Simulation summary

We ran r2SCAN, for one domain at 0 K on Pd1 Sn1 Zr1 [F-43m, cubic] and found that its size of the longitudinal piezoelectric coefficient d along c is 0.0 pC/N.
We ran r2SCAN+rVV10 on ZrS3 [P21/m] and found that its volume is 21 Å³ per atom.
When Ti3SiC2 MAX phase is calculated with r2SCAN meta-GGA, the energy of formation is -0.9 eV per atom.
When Co2 Mg3 Tb4 [P2/m, monoclinic] is calculated with r2SCAN meta-GGA, the density is 6.32 g/cm³, the energy above competing phases is 3 meV/atom and the states at Fermi level is 0.68 per eV per atom.
We ran HSE06 hybrid DFT on Ruddlesden–Popper Sr3V2O7 [I4/mmm, tetragonal] and found that its largest atomic moment is 0.76 μB, its magnetisation is 0.00 T and its lead of parallel spins over the best other order is -6 meV per magnetic atom.
When Ruddlesden-Popper Sr2TiO4 is calculated with r2SCAN0, the energy of formation is -3.4 eV per atom. In the lab, Sr2TiO4 (I4/mmm) shows a formation enthalpy of -2287.8 kJ/mol (tetragonal, 298 K).
We ran r2SCAN meta-GGA on arsenopyrite-type RuSbTe and found that its volume is 22 Å³ per atom.
We ran r2SCAN meta-GGA on Fe4 Si1 [I4/m, tetragonal] and found that its lead of the best altermagnetic order over the best other is -271.8 meV per magnetic atom.
We ran r2SCAN meta-GGA on an In5 Pt1 Tb1(100) slab [P4/mmm, tetragonal] and found that its surface energy is 0.8 J/m².
When As1 O3 Sc1 [R3c, rhombohedral] is calculated with AFQMC on cohesion (against r2SCAN), the correction by AFQMC to the cohesive energy is -0.01 eV per atom.
When a Cr3Si-type Nb3Pt(210) slab is calculated with r2SCAN meta-GGA, the work function is 4.1 eV.
When α-NaAlO2 is calculated with HSE06 hybrid DFT, the calculated least direct gap is 6.86 eV.
We ran HSE06 hybrid DFT on monoclinic Gd2MoO6 and found that its calculated band gap is 3.5 eV. In the lab, it shows a band gap of 3.28 eV (powder, absorption edge from reflection spectrum).
When NaCaP [F-43m] is calculated with r2SCAN+rVV10, the density is 2.04 g/cm³, the energy above competing phases is -42 meV/atom and the cohesive energy is 3.29 eV/atom.
We ran r2SCAN meta-GGA on a Pt6 Si5(10-1) slab [P21/m, monoclinic] and found that its work function is 4.8 eV.
We ran r2SCAN+rVV10 on In1 Sc1 Te2 [R-3m, rhombohedral] and found that its shear modulus is 24 GPa and its Young's modulus is 60 GPa.
When C2H6TeSBr4 [P-1, triclinic] is calculated with r2SCAN+rVV10, the energy of formation is -0.3 eV per atom.
We ran G₀W₀@r2SCAN on C12H7O3F [P-1] and found that its calculated excess of the least direct gap over the band gap by G0W0, before the exciton is 0.00 eV.
When Ti3C2H [P-3m1, trigonal] is calculated with r2SCAN meta-GGA (remark: the magnetic order is undecided), the largest atomic moment is 0.19 μB, the magnetisation is 0.00 T, the size of the spin polarisation at Fermi level is 0.00 % and the lead of parallel spins over the best other order is -3 meV per magnetic atom.
We ran HSE06 hybrid DFT on Gd2 Hg1 O4 [C2/m, monoclinic] (remark: the magnetic order is undecided) and found that its largest atomic moment is 6.86 μB, its magnetisation is 0.00 T and its lead of parallel spins over the best other order is -2 meV per magnetic atom.
When KLi2Sb [Fm-3m] is calculated with r2SCAN+rVV10, the energy of formation is -0.6 eV per atom.
When the (110) surface plane of C5A3 (Ca5Al6O14) is calculated with r2SCAN meta-GGA, the ionization potential is 5.8 eV.
When Cs2 O9 Ti4 [C2/m, monoclinic] is calculated with HSE06 hybrid DFT, the calculated least direct gap is 4.90 eV, the density is 4.41 g/cm³ and the energy above competing phases is -18 meV/atom.
We ran r2SCAN+rVV10 on La3 S6 Sn1 [Cmc21, orthorhombic] and found that its density is 4.56 g/cm³, its energy above competing phases is 76 meV/atom, its cohesive energy is 5.42 eV/atom and its states at Fermi level is 0.13 per eV per atom.